When Fe3ZnGe2 in P6/mmm is calculated with DFT (PBEsol), the volume per atom is 13.9 Å³ per atom.
We ran DFT (r2SCAN) on HfGe2 in Cmcm (+1.5% uniaxial strain along [100]) and found that its volume per atom is 17.8 Å³ per atom. Measurements on unstrained HfGe2 (Cmcm) find a volume of 18.03 Å³/atom (diffraction).
When Fe5CoPt4 in Cmmm is calculated with DFT (PBEsol), the volume per atom is 12.9 Å³ per atom.
We ran r2SCAN+rVV10 on fcc aluminum and found that its volume per atom is 15.8 Å³ per atom. In the lab, it shows a volume of 16.41 Å³/atom (diffraction).
We ran MEAM (force field) on Ni2Cu3 in Immm ((100) biaxial strain, ε = -1%) and found that its volume per atom is 11.3 Å³ per atom.
When Pd5AuIn4 in P4/mmm (+1% biaxial strain in the (100) plane) is calculated with DFT (r2SCAN), the volume per atom is 17.3 Å³ per atom.
We ran DFT (r2SCAN) on Pt2CoPdNi4Si4 in Amm2 (-0.5% biaxial strain in the (001) plane) and found that its volume per atom is 12.1 Å³ per atom.
When MgTi2O4 spinel in Fd-3m (uniaxially strained by +2.4% along [111]) is calculated with GFN1-xTB (tight binding), the volume per atom is 9.3 Å³ per atom.
When zinc aluminate spinel ((111) biaxial strain, ε = +1.2%) is calculated with PET-MAD-S 1.6 (machine-learned potential), the volume per atom is 9.6 Å³ per atom. Experimentally, unstrained ZnAl2O4 (Fd-3m) has a volume of 9.44 Å³/atom (diffraction).
We ran GAM on CrNiF6 in R-3 ((0001) biaxial strain, ε = -1%) and found that its volume per atom is 12.0 Å³ per atom.
We ran DFT (r2SCAN) on CaMgNiGa2 in P4/mmm (6 GPa) and found that its volume per atom is 18.3 Å³ per atom.
We ran DFT (r2SCAN) on Ca2SeF2 in P-3m1 and found that its volume per atom is 18.4 Å³ per atom.
When MnPd2Ga in Fm-3m is calculated with TM, the volume per atom is 14.3 Å³ per atom.
We ran EAM (force field) on TiTaPt2AlCu3 in Pmm2 ((001) biaxial strain, ε = -2%) (remark: doubtful: it relaxed to a cell whose proportions differ from the given one's by over 8%) and found that its volume per atom is 14.0 Å³ per atom.
When Pt5InGe in P4/mmm is calculated with hybrid DFT (HSE06), the volume per atom is 16.3 Å³ per atom.
When V8Co in I4/mmm is calculated with DFT (PBEsol), the volume per atom is 12.5 Å³ per atom.
When Zr4TiTaN6 in Amm2 ((100) biaxial strain, ε = +2%) is calculated with DFT (r2SCAN), the volume per atom is 11.7 Å³ per atom.
When CrAu5 in Cmmm (uniaxially strained by -3.6% along [010]) is calculated with DFT (PBEsol), the volume per atom is 16.8 Å³ per atom.
When BaSn2O3 in C2/c is calculated with hybrid DFT (HSE06), the volume per atom is 21.0 Å³ per atom.
When PbHgSSe in P3m1 is calculated with hybrid DFT (HSE06), the volume per atom is 32.4 Å³ per atom.
We ran rev-vdW-DF2 on niobium disulfide in Pa-3 and found that its volume per atom is 18.6 Å³ per atom.
When BiIn2SbTe6 in Cm is calculated with rev-vdW-DF2, the volume per atom is 32.5 Å³ per atom.
When HfCoGa5 in P4/mmm is calculated with r2SCAN+rVV10, the volume per atom is 15.5 Å³ per atom.
We ran optB88-vdW on Zr3Pd2Cu in Cmmm and found that its volume per atom is 18.1 Å³ per atom.
We ran DFT (PBEsol) on Pb2Ge3C in Cm and found that its volume per atom is 23.8 Å³ per atom.
When ZrSn2S4Se2 in Cm is calculated with HSE06+D3, the volume per atom is 24.8 Å³ per atom.
When CePtNi3Pd in Imma is calculated with SevenNet-0 (machine-learned potential), the volume per atom is 15.5 Å³ per atom.
We ran DFT (PBEsol) on FeCoPd4Ni10 in C2/m (uniaxially strained by +1% along [010]) and found that its volume per atom is 11.8 Å³ per atom.
When Ru6Al5Sn in Cmmm is calculated with DFT (PBEsol), the volume per atom is 13.7 Å³ per atom.
When Pb3SSe2 in P-3m1 is calculated with DFT-LDA, the volume per atom is 26.2 Å³ per atom.
We ran DFT (PBEsol) on Cu6S5Se in C222 and found that its volume per atom is 17.3 Å³ per atom.
We ran MACE-MPA-0 (machine-learned potential) on Ba2Ir3O8 in C2/m ((001) biaxial strain, ε = +1.2%) and found that its volume per atom is 15.8 Å³ per atom.